Calculated properties

We ran r2SCAN+rVV10 on YRhSe3 in No. 62 (no spin) and found that its formation enthalpy is -1.32 eV/atom.
We ran DFT-HSE06 on K3Mn5Al2Ge2O18 in P21 and found that its theoretical band gap is 2.37 eV.
We ran r2SCAN+rVV10 on Zr2CO2 in No. 11 and found that its formation enthalpy is -2.62 eV/atom.
When AgScMoO5 in No. 64 is calculated with DFT-r2SCAN, the formation enthalpy is -2.31 eV/atom.
When La2MgSi2 in P4/mbm (no spin) is calculated with DFT-r2SCAN, the mass per unit volume is 4.67 g/cm3, the E_coh is 4.51 eV/atom and the electronic density of states at the Fermi level N(E_F) is 0.367 per eV per atom.
When Sr2La3Cr2Ti2N10 in I4/mmm is calculated with DFT-r2SCAN, the formation enthalpy is -1.36 eV/atom.
When ScNiSb in No. 216 is calculated with DFT-HSE06, the theoretical band gap is 0.60 eV. As measured, ScNiSb (F-43m) has a band gap of 0.38 eV (Arrhenius fit of resistivity).
We ran DFT-r2SCAN on Sr2Ga3Si4 in No. 8 and found that its atomic volume is 22.9 Å³ per atom.
When BaSr3Pt5 in No. 57 is calculated with DFT-r2SCAN, the atomic volume is 25.7 Å³ per atom.
We ran DFT-r2SCAN on VCoRhSn in F-43m and found that its shear modulus of elasticity is 62 GPa and its Young's modulus of elasticity is 167 GPa.
We ran r2SCAN+rVV10 on ScAlZrSe5 in No. 2 and found that its formation enthalpy is -1.43 eV/atom.
We ran DFT-r2SCAN on CrNi2Ga2 in No. 129 and found that its atomic volume is 12.2 Å³ per atom.
When ZrNb2Fe5 in No. 166 is calculated with DFT-r2SCAN, the site magnetic moment (max.) is 2.56 μB, the magnetization is 1.05 T, the spin polarization ratio at the Fermi energy (absolute value) is 13 % and the energy of the lowest non-ferromagnetic order relative to the ferromagnetic state is 49.5 meV per magnetic atom.
When BiPO4 in No. 88 is calculated with DFT-r2SCAN, the theoretical band gap is 4.24 eV. In the lab, BiPO4 (phase not stated) shows a band gap of 3.85 eV.
When Cr2SiO4 in No. 70 is calculated with DFT-r2SCAN, the theoretical E_g^dir is 2.41 eV.
When ordered Cs0.5Li0.5MnP in No. 129 is calculated with derived from the RPA on the spins' coupling (on r2SCAN+U's orbitals), the energy gain of the best antiparallel spin arrangement over parallel alignment in the random phase approximation is 403 meV per magnetic atom.
When Ru2P2Se in No. 4 is calculated with r2SCAN+rVV10 (remark: the magnetic order is undecided), the site magnetic moment (max.) is 0.19 μB, the magnetization is 0.00 T, the spin polarization ratio at the Fermi energy (absolute value) is 0.00 % and the energy of the lowest non-ferromagnetic order relative to the ferromagnetic state is -1 meV per magnetic atom.
We ran r2SCAN+U on BaNiInO4 in Pnma and found that its theoretical band gap is 0.97 eV.
We ran DFT-HSE06 on CrMoN2 in No. 160 and found that its theoretical band gap is 0.00 eV.
When CuCd3Os4O14 in No. 5 is calculated with r2SCAN+U, the site magnetic moment (max.) is 1.11 μB and the magnetization is 0.00 T.
When K4CdSF4 in I4/mmm is calculated with DFT-r2SCAN, the magnetic moment per atom is 0.00 μB per atom.
When PrH3 in Pnma is calculated with DFT-r2SCAN, the formation enthalpy is -0.61 eV/atom.
When Ba10Ir3O18(O2) in No. 5 is calculated with DFT-PBEsol, the atomic volume is 16.5 Å³ per atom.
When NaBa3Sc2InAs2O5 in No. 119 is calculated with DFT-HSE06, the theoretical E_g^dir is 1.69 eV.